Task: estimate the r2SCAN result for FeZn2Al6 [P-62m] (+1% biaxial strain in the (0001) plane, other dimensions held).
Answer: average nearest-neighbor distance 2.538 Å, d_min(Fe–first shell) 2.435 Å and longest Fe–X distance (X = first-shell neighbor) 2.598 Å

Task: estimate the LDA result for O6 Pb2 Sn1 Zr1 [P4/mmm].
Answer: calculated direct band gap 2.370 eV

Q: What does LDA give for ZrFeCo4 [F-43m] (-3.6% biaxial strain in the (001) plane)?
A: The density of electronic states g(E) within roughly 0.2 eV on either side of the Fermi level is 1.195 states/eV per atom, the spin polarization near the Fermi level is -49.04 %, the largest local magnetic moment (spin contribution) is 2.667 Bohr magnetons, the E_MCA (positive: easy axis, negative: easy plane) is 0.023 meV atom⁻¹, the magneto-crystalline anisotropy energy (MAE) per volume (positive values favour an easy axis) is 0.322 MJ/m³ and the m_L (most magnetic element) is 0.070 Bohr magnetons.

Task: estimate the PBEsol result for Sr2LaTaO6 [R-3].
Answer: Hill-averaged shear modulus G_H 47.77 GPa, polycrystalline Young's modulus (Hill) 127.5 GPa, C11 231.3 GPa, C12 114.0 GPa and C13 74.66 GPa

Task: estimate the PBEsol result for Mg6GeO8 [Fm-3m].
Answer: electron band mass 0.35 m_0

Experimentally, Ni3 Si1 (Pm-3m) has a band gap of 0 eV (metallic, no gap).
Q: What does LDA give for Ni3 Si1 [Fm-3m]?
A: The calculated electronic band gap is 0.00 eV.

Q: What does vdW-DF2 give for BaBiO3 [P-1]?
A: The calculated electronic band gap is 0.00 eV.

Task: estimate the AM05 result for Hf3RuRh2 [P4/mmm] (remark: doubtful: it includes the strain energy of another functional's geometry).
Answer: enthalpy of formation -0.81 eV atom⁻¹

Q: What does r2SCAN give for Ge3 Ni1 Pt2 [R3m]?
A: The volume is 16.9 A^3/atom.

Q: What does PBEsol give for Fe2 Mn1 Pd1 [Fm-3m] (at p = 20 GPa) (remark: doubtful)?
A: The volume is 11.3 A^3/atom.

In experiments on C18H12N4 (P-1) at ambient pressure, the volume is 11.19 Å³/atom (295 K, diffraction).
Task: estimate the HSE06+D3 result for C18H12N4 [P-1] (at p = 0.5 GPa).
Answer: volume 10.4 A^3/atom

Q: What does vdW-DF3-opt2 give for Pb3SnS4 [Pmn21] (remark: doubtful: it includes the strain energy of another functional's geometry)?
A: The enthalpy of formation is -0.64 eV atom⁻¹.

Q: What does PBEsol give for Au6 Bi1 Cd1 [Pmm2]?
A: The density is 16.69 g/cm3, the average nearest-neighbor distance is 2.894 Å, the a is 4.735 Å, the lattice parameter b is 6.093 Å, the unit-cell edge length c is 5.185 Å and the average distance from the Cd site to its 12 nearest neighbors is 2.954 Å.

Task: estimate the PBEsol result for Mn14VCo [P4/mmm].
Answer: volume 10.5 A^3/atom

When Ge1 Sb2 Te4 (layered tetradymite-like, R-3m) is measured, the formation enthalpy is -79.14 kJ/mol, or -0.1172 eV/atom (298 K, silver-saturated, extrapolated from 455-505 K, EMF of galvanic cells).
Q: What does rev-vdW-DF2 give for Ge1 Sb2 Te4 [I-4m2]?
A: The enthalpy of formation is -0.01 eV atom⁻¹.

Q: What does r2SCAN give for Cd2 Hg2 Se1 Te3 [Amm2]?
A: The volume is 33.9 A^3/atom.

Task: estimate the MACE-MPA-0 (machine-learned potential) result for Fe3 Ni1 [R-3m].
Answer: volume 11.7 A^3/atom

Q: What does PET-OMAD-S (machine-learned potential) give for Sc2AsSb [R-3m]?
A: The lowest zone-center optical phonon frequency (negative if imaginary) is 140.5 cm-1.

Task: estimate the AM05 result for RbTaF6 [R-3m] (remark: doubtful: it includes the strain energy of another functional's geometry).
Answer: enthalpy of formation -3.23 eV atom⁻¹

Q: What does r2SCAN give for Pd5 V1 [Cmmm] ((100) biaxial strain, ε_∥ = -2.4%, ε_⊥ = 0)?
A: The magnetic moment per atom is 0.21 μB per atom.

Q: What does PET-MAD-S 1.6+D3(BJ) (machine-learned potential) give for Al5 P1 Sb4 [R3m] ((0001) biaxial strain, ε = +0.5%)?
A: The volume is 27.4 A^3/atom.

Task: estimate the Stillinger-Weber (force field) result for S5 Se2 Te1 Zn8 [P3m1] ((0001) biaxial strain, ε_∥ = +1.5%, ε_⊥ = 0).
Answer: energy difference ΔE with respect to the unstrained lattice 7.028 meV atom⁻¹ and half-trace of the in-plane stress tensor (compression negative) 3.327 GPa

Q: What does r2SCAN give for La1 Ni1 Rh1 Sn2 [P4/nmm] ((001) biaxial strain, ε = -3%) (remark: doubtful)?
A: The density of electronic states g(E) within roughly 0.2 eV on either side of the Fermi level is 0.462 states/eV per atom.

Task: estimate the MACE-MPA-0 (machine-learned potential) result for L10 FePd [P4/mmm].
Answer: volume 14.0 A^3/atom

Q: What does HSE06 give for Sr2UCu2S5 [C2/m]?
A: The largest local magnetic moment (spin contribution) is 2.051 Bohr magnetons.

Task: estimate the HSE06 result for Al4 As3 In2 N3 [P3m1] (remark: doubtful: it includes the strain energy of another functional's geometry).
Answer: enthalpy of formation -0.35 eV atom⁻¹

Task: estimate the PBEsol result for RbMg4PAs2 [P4/mmm].
Answer: calculated direct band gap 1.233 eV

Q: What does r2SCAN give for Mg2 Y3 [P4/mmm] (at p = 4.5 GPa)?
A: The a is 3.659 Å, the unit-cell edge length c is 19.71 Å, the density is 3.970 g/cm3, the average nearest-neighbor distance is 3.225 Å, the d_min(Mg–first shell) is 3.194 Å and the longest Mg–X distance (X = first-shell neighbor) is 3.201 Å.

Q: What does PET-MAD-S 1.6 (machine-learned potential) give for Cd3 Ga1 Sr4 [Pmm2] (remark: without LO-TO splitting)?
A: The highest optical phonon frequency at Γ is 133 cm-1.

Q: What does PBEsol give for Pd1 Ta1 [P4/nmm]?
A: The B_0 is 228 GPa.

Task: estimate the AM05 result for PbZnTe2 [R-3m] (remark: doubtful: it includes the strain energy of another functional's geometry).
Answer: enthalpy of formation -0.22 eV atom⁻¹

Q: What does r2SCAN+D3(BJ) give for C6H4INO [P2_1]?
A: The calculated electronic band gap is 0.89 eV.